Computed values

In3AlP2As2 (space group Amm2), +1.5% uniaxial strain along [001] by DFT-HSE06 → lattice constant a 4.138 Å, unit-cell edge length b 8.305 Å, lattice parameter c 11.97 Å, D_calc 4.707 g/cm3, mean nearest-neighbor separation 2.502 Å, shortest bond length from P to its first coordination sphere 2.458 Å
ZrHfSe2Te2 (space group C2/m) by r2SCAN+D3(BJ) → lattice constant a 14.63 Å, unit-cell edge length b 3.872 Å, lattice parameter c 6.695 Å, D_calc 6.614 g/cm3, mean nearest-neighbor separation 2.742 Å, β (conventional cell) 115.3 °
Zn5MgO6 (space group P-3m1), +0.5% axial strain in the [0001] direction by DFT-r2SCAN → lattice constant a 3.008 Å, lattice parameter c 14.81 Å, D_calc 6.401 g/cm3, mean nearest-neighbor separation 2.126 Å, shortest bond length from O to its first coordination sphere 2.104 Å, longest O bond length in the first coordination shell 2.143 Å
NaH2N (space group P-421m) by HSE06+D3 → lattice constant a 4.310 Å, D_calc 1.694 g/cm3, mean nearest-neighbor separation 1.377 Å, shortest bond length from N to its first coordination sphere 1.024 Å, longest N bond length in the first coordination shell 1.024 Å; vs experiment: NaH2N (orthorhombic, Fddd): density = 1.39 g/cm³
ZrHfY4N6 (space group C2/m) by DFT-r2SCAN → lattice constant a 5.829 Å, unit-cell edge length b 10.14 Å, lattice parameter c 5.829 Å, D_calc 7.267 g/cm3, mean nearest-neighbor separation 2.326 Å, β (conventional cell) 109.8 °
C15 Co2Ta by DFT-r2SCAN → lattice constant a 6.754 Å, D_calc 12.88 g/cm3, mean nearest-neighbor separation 2.525 Å; vs experiment: a = 6.752 Å (C15); Co2Ta (α, MgZn2 type, P63/mmc): density = 12.73 g/cm³ (X-ray density, X-ray diffraction)
ordered Ge0.75Si0.25 (space group Pmma), biaxially strained by -3% in the (010) plane by DFT-r2SCAN → lattice constant a 3.851 Å, unit-cell edge length b 4.030 Å, lattice parameter c 10.85 Å, D_calc 4.851 g/cm3, mean nearest-neighbor separation 2.374 Å, shortest bond length from Si to its first coordination sphere 2.357 Å
TaMo3Se7Te (space group P3m1), at 4.5 GPa by r2SCAN+D3(BJ) → lattice constant a 3.319 Å, lattice parameter c 24.95 Å, D_calc 8.017 g/cm3, mean nearest-neighbor separation 2.539 Å
PtCaH4 (space group Immm) by DFT-r2SCAN → lattice constant a 3.928 Å, unit-cell edge length b 4.796 Å, lattice parameter c 6.894 Å, D_calc 6.117 g/cm3, mean nearest-neighbor separation 1.792 Å
MnPt (space group P4/mmm), -1.6% axial strain in the [001] direction by DFT-r2SCAN (remark: doubtful: the run may have ended in a false, metastable or unconverged electronic or spin state) → lattice constant a 2.861 Å, lattice parameter c 3.602 Å; vs experiment: unstrained MnPt (P4/mmm): a = 2.726, c = 3.712 Å (diffraction)
RuZrTe (space group F-43m), +0.8% axial strain in the [111] direction by DFT-r2SCAN → lattice constant a 6.300 Å, D_calc 8.496 g/cm3, mean nearest-neighbor separation 2.723 Å, shortest bond length from Ru to its first coordination sphere 2.722 Å, longest Ru bond length in the first coordination shell 2.746 Å, average lateral strain -0.249 %
Zn3Ag2Sc3 (space group P-62m) by DFT-r2SCAN (remark: doubtful: the k-mesh, or the interpolation on it, may be too coarse) → lattice constant a 6.880 Å, lattice parameter c 3.699 Å